Simulation summary

In2Al3P2As3 [Imm2] | revPBE+D3(BJ) | V/N: 23.4 Å³/atom
Y3NbO7 [Cmmm] | GGA-PBE | V/N: 13.6 Å³/atom
ordered Zr0.5Ti0.5O2 [C2/m], -1% biaxial strain in the (001) plane | PET-MAD-S 1.6+D3(BJ) (machine-learned potential) | V/N: 12.6 Å³/atom
cubic PTO [Pm-3m], started as Pm-3m | SevenNet-l3i5 (machine-learned potential) | V/N: 12.5 Å³/atom; vs measured: PbTiO3 (P4mm): volume = 12.67 Å³/atom (158 K, diffraction)
HgZn4Se4Te [Imm2], +2.4% biaxial strain in the (001) plane | GGA-PBE | V/N: 26.6 Å³/atom
FeNiP2Br2 [Pm], at 9 GPa | PET-MAD-S 1.6 (machine-learned potential) | V/N: 15.6 Å³/atom
gamma titanium aluminide, +1% uniaxial strain along [100] | GGA-PBEsol | V/N: 15.9 Å³/atom
Sn3CGe2 [P3m1] | PW91 | V/N: 25.4 Å³/atom
zinc blende beryllium selenide [F-43m], -1% uniaxial strain along [110] | GFN1-xTB (tight binding) | V/N: 16.9 Å³/atom
ordered Cd0.75Hg0.25Te [P3m1], -0.5% biaxial strain in the (0001) plane | PET-OMAD-S+D3(BJ) (machine-learned potential) | V/N: 32.9 Å³/atom
paraelectric lithium tantalate | GGA-PBEsol | V/N: 10.6 Å³/atom; vs measured: LiTaO3 (R3c): volume = 10.57 Å³/atom (293 K, diffraction)
TaWCN [R3m] | LDA | V/N: 10.5 Å³/atom
Sn2GeSiO8 [R3m] | PET-MAD-S 1.6 (machine-learned potential) | V/N: 23.2 Å³/atom
Ca3AsSb [Pm-3m], +1.2% uniaxial strain along [110] | GGA-PBEsol | V/N: 32.1 Å³/atom
lithium oxide (Li2O) [Fm-3m], at 4.5 GPa | rigid-ion Morse (force field) | V/N: 8.0 Å³/atom; vs measured: Li2O (Fm-3m) at ambient pressure: volume = 8.22 Å³/atom (diffraction)
tetragonal barium peroxide [I4/mmm], -1% biaxial strain in the (110) plane | MACE-MPA-0 (machine-learned potential) | V/N: 17.2 Å³/atom; vs measured: unstrained BaO2 (I4/mmm): volume = 16.33 Å³/atom (diffraction)
marcasite-type ruthenium diantimonide | MACE-MPA-0 (machine-learned potential) | V/N: 21.7 Å³/atom; vs measured: volume = 21.05 Å³/atom (diffraction)
W3Ta5 [Cmm2] | PET-OMat-S (machine-learned potential) | V/N: 17.4 Å³/atom
RhAuSn2 [P-3m1] | r²SCAN | V/N: 20.6 Å³/atom
ZrTi3O8 [Cm], +1% biaxial strain in the (010) plane | rigid-ion Morse (force field) | V/N: 12.4 Å³/atom
ordered AlP0.75As0.25 [Amm2], -1.2% uniaxial strain along [010] | PET-OMAD-S+D3(BJ) (machine-learned potential) | V/N: 20.4 Å³/atom
beta-nickel monoaluminide, +1% uniaxial strain along [110] | PET-OMat-S (machine-learned potential) | V/N: 12.1 Å³/atom; vs measured: unstrained NiAl (Pm-3m): volume = 11.96 Å³/atom (diffraction)
ordered Ta0.5Nb0.5O2 [P-42_1m] | GGA-PBEsol | V/N: 11.7 Å³/atom
Co2GeS2Se [P2_1], +2.4% biaxial strain in the (010) plane | PET-OMat-S (machine-learned potential) | V/N: 15.2 Å³/atom